revPBE predicts that the (110) surface of Zn2SO (space group P4/mmm) (9.5 Å film) has an ionization energy of 5.27 eV.
DFT (r2SCAN) gives the (11-20) surface plane of Al2 Si2 Sr1 (space group P-3m1) (d_slab = 8.4 Å) an ionization energy of 3.77 eV.
PBE+D3(BJ) gives the (0001) surface plane of alpha-quartz silica (space group P3₁21) (d_slab = 9.1 Å) an ionization energy of 8.36 eV. As measured, SiO2 (amorphous) has an ionisation energy of 9.4 eV.
DFT (PBEsol) gives the (010) surface plane of C1 Ge3 Si6 (space group Cm) (d_slab = 7.5 Å) an ionization energy of 4.75 eV.
DFT (PBE) gives the (010) surface plane of C3 Ge2 Sn1 (space group Imm2) (film thickness: 5.0 Å, termination: H) an ionization energy of 4.41 eV.
DFT (PBEsol) predicts that the (100) surface of Ga4AlP2As3 (space group I-4m2) (5.9 Å film) has an ionization energy of 5.20 eV.
optB88-vdW gives the (010) surface plane of Al1 Ga2 In2 P5 (space group Imm2) (d_slab = 7.9 Å) an ionization energy of 5.35 eV.
DFT (LDA) predicts that a 2D form of S1 Se1 W1 (space group R3m) (layer count 1) (remark: doubtful) has an ionization energy of 5.46 eV.
DFT (LDA) predicts that a 2D form of rhombohedral antimony selenide (layer count 1) has an ionization energy of 5.64 eV. Measurements on Sb2Se3 (orthorhombic, Pbnm setting, Pnma) find an ionisation energy of 5.13 eV ((100) face, XPS valence band edge and secondary electron cut-off).
DFT (PBEsol) gives the (11-20) surface plane of Ga1 In1 Sb2 (space group P3m1) (d_slab = 11.1 Å) an ionization energy of 4.67 eV.
DFT (r2SCAN) predicts that a 2D form of Br2 Co1 Cr1 S2 has an ionization energy of 6.34 eV.
DFT (PBE) predicts that the (100) surface plane of Cd2 Te3 Zn1 (space group Imm2) (d_slab = 8.9 Å) has an ionization energy of 5.25 eV.
HSE06@PBE predicts that a 2D form of matlockite-type calcium hydride bromide (2 ML) has an ionization energy of 7.53 eV.
hybrid DFT (HSE06) gives the (10-10) surface plane of wurtzite indium nitride (d_slab = 15.3 Å) an ionization energy of 5.68 eV.
HSE06@PBE predicts that a 2D form of 3R-tungsten disulfide (space group R3m) (layer count 1) has an ionization energy of 5.89 eV. As measured, WS2 (R3m) has an ionisation energy of 5.74 eV (film, 1 layer).
DFT (PBE) gives the (0001) surface plane of Al1 Ga1 O3 (space group R-3) (d_slab = 13.3 Å) an ionization energy of 6.57 eV.